Calculated properties

Within SCAN, CsCl-type LaAg (space group Pm-3m) is found to have an E_f of -0.3 eV atom⁻¹.
When Cu2ZnGeSe4 (phase not stated) is measured, the band gap is 1.63 eV (direct). stannite copper zinc germanium selenide (space group I-42m, #121) (using the r²SCAN-relaxed structure) was studied in HISS, where its computed bandgap energy equals 1.2 eV.
Experiment gives CaGeO3 (Pnma) a volume of 10.32 Å³/atom (diffraction). calcium metagermanate perovskite (space group Pnma, #62) was studied in vdW-DF-cx, where its volume per atom equals 10 Å³ per atom.
Within HSE06 hybrid DFT, sodium chlorate (space group P213, #198) is found to have a computed bandgap energy of 7.7 eV.
As measured, BaMn2Sb2 (I4/mmm) has a Debye temperature of 202 K (tetragonal ThCr2Si2-type, calorimetric, heat capacity). Within BLYP, BaMn2Sb2 (space group I4/mmm) is found to have a longitudinal sound velocity of 3.10 km/s, a shear wave velocity of 1.65 km/s and a Debye temperature (ΘD) of 175 K.
As measured, InI (Cmcm) has an electronic permittivity of 7.7. Within HSE06+D3, indium(I) iodide (space group Cmcm, #63) is found to have a high-frequency dielectric constant ε∞ of 9.49.
In the lab, CuSO4·5H2O (P-1) shows a = 5.968, b = 6.096, c = 10.637 Å (single crystal, 100 K, single-crystal X-ray diffraction, on the paper's own axes). Within r2SCAN+rVV10, chalcanthite (CuSO4·5H2O) is found to have an a-axis lattice constant of 5.948 angstrom, a lattice parameter b of 6.005 angstrom, a c of 10.464 angstrom, an angle between the b and c axes of 77.26 °, an angle β between lattice vectors a and c of 82.44 ° and a unit-cell parameter γ of 72.66 °.
LaTi2Al20 (space group Fd-3m, #227) was studied in r2SCAN+D4, where its longitudinal sound velocity equals 7.56 km/s, its shear wave velocity equals 4.61 km/s and its Debye temperature (ΘD) equals 590 K.
Measurements on CdIn2O4 (Fd-3m) find a volume of 13.75 Å³/atom (diffraction). cubic spinel cadmium indate was studied in revPBE, where its volume per atom equals 15 Å³ per atom.
In experiments on NbBr5 (P-1), the volume is 30.28 Å³/atom (215 K, diffraction). Within r2SCAN0, niobium pentabromide (space group P-1, #2) is found to have a volume per atom of 34 Å³ per atom.
tetragonal thallium indium ditelluride (space group I4/mcm, #140) was studied in HSEsol, where its E_f equals -0.4 eV atom⁻¹.
Within GGA-PBE, A15 Nb3Pb (space group Pm-3n) is found to have a magnetic moment of 0.0 μB per atom.